First-principles data

According to r²SCAN, ZnTeO4 (C2/c) has an ω_max of 820 cm-1, a mean phonon frequency of 381 cm-1, a θD (from mean phonon frequency) of 731 K, a widest gap in the phonon density of states of 37 cm-1, an E_ZPE of 70.8 meV per atom and a specific heat at constant volume at 298 K of 0.430 kJ/(kg K). According to r²SCAN, CaSnWO6 (P-31c) has an ω_max of 790 cm-1, a mean phonon frequency of 366 cm-1, a θD (from mean phonon frequency) of 701 K, a widest gap in the phonon density of states of 60 cm-1, an E_ZPE of 68.0 meV per atom and a specific heat at constant volume at 298 K of 0.385 kJ/(kg K). According to r²SCAN, smithsonite (zinc(II) carbonate) has an ω_max of 1576 cm-1, a frequency of the highest longitudinal optical (LO) mode at the Γ point of 1576 cm-1, a mean phonon frequency of 561 cm-1, a θD (from mean phonon frequency) of 1077 K, a widest gap in the phonon density of states of 307 cm-1 and an E_ZPE of 104.4 meV per atom. At the r²SCAN level, RbNdW2O8 (C2/c) shows an ω_max of 947 cm-1, a frequency of the highest longitudinal optical (LO) mode at the Γ point of 942 cm-1, a mean phonon frequency of 360 cm-1, a θD (from mean phonon frequency) of 690 K, a widest gap in the phonon density of states of 72 cm-1 and an E_ZPE of 66.9 meV per atom. According to r²SCAN, Gd3Bi2O8 (Cm) (remark: has imaginary modes; may be too low, without LO-TO splitting) has an ω_max of 607 cm-1. At the r²SCAN level, CrAu4 (I4/m) shows an ω_max of 183 cm-1, a mean phonon frequency of 104 cm-1, a θD (from mean phonon frequency) of 199 K, a widest gap in the phonon density of states of 24 cm-1, an E_ZPE of 19.3 meV per atom and a specific heat at constant volume at 298 K of 0.145 kJ/(kg K). According to r²SCAN, Sr3ZnPdO6 (R-3c) has an ω_max of 640 cm-1, a frequency of the highest longitudinal optical (LO) mode at the Γ point of 640 cm-1, a mean phonon frequency of 288 cm-1, a θD (from mean phonon frequency) of 552 K, a widest gap in the phonon density of states of 54 cm-1 and an E_ZPE of 53.5 meV per atom. At the r²SCAN level, MgCdZn2S4 (I-42m) shows an ω_max of 401 cm-1, a frequency of the highest longitudinal optical (LO) mode at the Γ point of 401 cm-1, a mean phonon frequency of 212 cm-1, a θD (from mean phonon frequency) of 406 K, a widest gap in the phonon density of states of 31 cm-1 and an E_ZPE of 39.3 meV per atom. According to r2SCAN+rVV10, RbAuI3 (C2/m) has an ω_max of 195 cm-1, a frequency of the highest longitudinal optical (LO) mode at the Γ point of 195 cm-1, a mean phonon frequency of 71 cm-1, a θD (from mean phonon frequency) of 137 K, a widest gap in the phonon density of states of 22 cm-1 and an E_ZPE of 13.2 meV per atom. At the r2SCAN+rVV10 level, InSbSe (Cm) shows an ω_max of 221 cm-1, a frequency of the highest longitudinal optical (LO) mode at the Γ point of 221 cm-1, a mean phonon frequency of 123 cm-1, a θD (from mean phonon frequency) of 236 K, a widest gap in the phonon density of states of 34 cm-1 and an E_ZPE of 22.8 meV per atom. In experiments on SrMn2P2 (trigonal CaAl2Si2-type, P-3m1), the Debye temperature is 329 K (single crystal, calorimetric, heat capacity). At the r²SCAN level, SrMn2P2 (I4/mmm) shows an ω_max of 343 cm-1, a frequency of the highest longitudinal optical (LO) mode at the Γ point of 341 cm-1, a mean phonon frequency of 193 cm-1, a θD (from mean phonon frequency) of 370 K, a widest gap in the phonon density of states of 45 cm-1 and an E_ZPE of 35.9 meV per atom. According to r²SCAN, HfTi2Pt4Sb4 (I-42m) has an ω_max of 267 cm-1, a mean phonon frequency of 153 cm-1, a θD (from mean phonon frequency) of 293 K, a widest gap in the phonon density of states of 17 cm-1, an E_ZPE of 28.4 meV per atom and a specific heat at constant volume at 298 K of 0.169 kJ/(kg K).